Calculated properties

formula & space group & case & theory & remark & volume [Å^3/atom] & experiment \\
\hline
H$_4$HfZr & R$\bar{3}$m & - & DFT (r2SCAN) & - & 9 & - \\
Cd$_3$HgS$_4$ & Pm & - & DFT (PBE) & - & 26 & - \\
Ge$_3$Si & P$\bar{4}$m2 & +1.5% uniaxial strain along [100] & Tersoff (force field) & - & 22 & - \\
TiS$_2$ (titanium(IV) sulfide) & P$\bar{3}$m1 & - & PBE+D3(BJ) & - & 18 & volume 18.96 Å³/atom (diffraction) \\
NbS$_5$Ta & Imma & - & PET-OMat-S (machine-learned potential) & - & 25 & - \\
Mn$_2$O$_6$TiZr & R3 & - & DFT (PBEsol) & not the ground state & 11 & - \\
CNTiW & R3m & at 3 GPa & DFT (r2SCAN) & - & 10 & - \\
C$_7$Ge$_5$ & Cm & - & DFT (r2SCAN) & - & 12 & - \\
fluorite-type Al2Cu & Fm-3m & at 20 GPa & PET-OMat-S (machine-learned potential) & - & 14 & Al2Cu (I4/mcm) at ambient pressure: volume 14.96 Å³/atom (diffraction) \\
CNa$_2$SeZn$_2$ & P4mm & +1.5% uniaxial strain along [110] & PET-OMat-S (machine-learned potential) & - & 18 & - \\
HfO$_6$SnZn$_2$ & R3 & +1% uniaxial strain along [11-20] & SevenNet-l3i5+D3(BJ) (machine-learned potential) & - & 12 & - \\
GaN$_2$Sc & R$\bar{3}$m & -1.5% uniaxial strain along [0001] & MACE-MPA-0 (machine-learned potential) & - & 10 & - \\
Bi$_2$Sb$_2$Se$_3$Te$_3$ & Cm & -3% biaxial strain in the (001) plane & PBE+D3(BJ) & - & 29 & - \\
Ge$_4$SSe$_2$Te & Pm & +0.75% uniaxial strain along [100] & DFT (LDA) & - & 23 & - \\
Zn4SSeTe2 & P3m1 & - & DFT (PBE) & - & 26 & - \\
Hg2STe & P3m1 & +2% uniaxial strain along [0001] & PW91 & - & 32 & - \\